DFT results

rhombohedral ordered Hf<sub>0.5</sub>Zr<sub>0.5</sub>C [R-3m, #166], +2% (0001) biaxial strain
functional: LDA
average volume per atom: 12.6 Å^3/atom

wurtzite GaAs [P63mc], +2.4% uniaxial strain along [11-20]
functional: PBE
average volume per atom: 24.3 Å^3/atom
experiment: unstrained GaAs (F-43m): volume 22.59 Å³/atom (diffraction)

L10 NiFe, +1.2% (001) biaxial strain
functional: PBEsol
average volume per atom: 11.0 Å^3/atom
experiment: unstrained NiFe (P4/mmm): volume 11.49 Å³/atom (diffraction)

hexagonal SiC (silicon carbide) [P-6m2, #187]
functional: PBE
average volume per atom: 9.1 Å^3/atom
experiment: SiC (24-layer polytype, R3m): volume 10.37 Å³/atom (diffraction)

Hf2ZrMoN4 [P3m1], -2% biaxial strain in the (0001) plane
functional: PET-OMat-S (machine-learned potential)
average volume per atom: 11.5 Å^3/atom

Ga7P3Sb4 [R3m], +2% uniaxial strain along [0001]
functional: PBEsol
average volume per atom: 25.1 Å^3/atom

monoclinic Si (silicon) [C2/m, #12], +2.4% strain applied along the [100] axis
functional: PET-MAD-S 1.6 (machine-learned potential)
average volume per atom: 21.3 Å^3/atom
experiment: unstrained Si (Fd-3m): volume 20.02 Å³/atom (298 K, diffraction)

A-type yttria
functional: MACE-MPA-0 (machine-learned potential)
average volume per atom: 13.9 Å^3/atom
experiment: Y2O3 (Ia-3): volume 14.87 Å³/atom (diffraction)

ZnSnPAs [Pmm2], -0.5% uniaxial strain along [010]
functional: PBE
average volume per atom: 24.6 Å^3/atom

monoclinic Ni<sub>2</sub>Cu<sub>3</sub> [C2/m, #12], -2% strain applied along the [100] axis
functional: r2SCAN
average volume per atom: 10.9 Å^3/atom

tetragonal ordered Ge<sub>0.25</sub>Si<sub>0.75</sub> [P-4m2, #115], +1% (100) biaxial strain
functional: PBEsol
average volume per atom: 20.9 Å^3/atom

rhombohedral ScAlO<sub>3</sub> (scandium aluminate) [R-3, #148]
functional: SevenNet-0 (machine-learned potential)
average volume per atom: 10.3 Å^3/atom
experiment: ScAlO3 (Pnma): volume 9.30 Å³/atom (293 K, diffraction)

orthorhombic BaLuO<sub>2</sub>I [Cmcm, #63]
functional: r2SCAN+D3(BJ)
average volume per atom: 24.4 Å^3/atom

trigonal ordered W<sub>0.25</sub>Mo<sub>0.75</sub>Se<sub>1.25</sub>Te<sub>0.75</sub> [P3m1, #156], at 2 GPa
functional: rev-vdW-DF2
average volume per atom: 21.3 Å^3/atom

tetragonal Ca<sub>2</sub>TiNbO<sub>6</sub> [P4/mmm, #123]
functional: SevenNet-0 (machine-learned potential)
average volume per atom: 12.6 Å^3/atom

Ni3Fe [R-3m], -1% uniaxial strain along [11-20]
functional: PBEsol
average volume per atom: 10.5 Å^3/atom
experiment: unstrained Ni3Fe (Pm-3m): volume 11.14 Å³/atom (diffraction)

tetragonal ordered HgS<sub>0.5</sub>Se<sub>0.5</sub> [P-4m2, #115]
functional: revPBE
average volume per atom: 30.3 Å^3/atom

epsilon-Ag2V4O11 [C2/m], +1.5% uniaxial strain along [001]
functional: PBE
average volume per atom: 12.6 Å^3/atom
experiment: unstrained Ag2V4O11 (C2/m): volume 12.13 Å³/atom (diffraction)

tetragonal Fe<sub>9</sub>Ga<sub>2</sub>Si [I4/mmm, #139]
functional: PBE
average volume per atom: 11.8 Å^3/atom

hexagonal Hf<sub>3</sub>Al<sub>3</sub>C<sub>5</sub> [P6<sub>3</sub>/mmc, #194], +1% (0001) biaxial strain
functional: PBEsol
average volume per atom: 11.9 Å^3/atom

InGaAlSb3 [P3m1]
functional: r2SCAN
average volume per atom: 31.2 Å^3/atom

tetragonal CdSn<sub>3</sub>O<sub>4</sub> [P4mm, #99]
functional: rev-vdW-DF2
average volume per atom: 18.0 Å^3/atom

trigonal Zr<sub>5</sub>HfCN<sub>5</sub> [P3m1, #156], +3% strain applied along the [1-100] axis
functional: PBEsol
average volume per atom: 12.1 Å^3/atom

hexagonal TiWN<sub>2</sub> [P-6m2, #187]
functional: PBEsol
average volume per atom: 9.7 Å^3/atom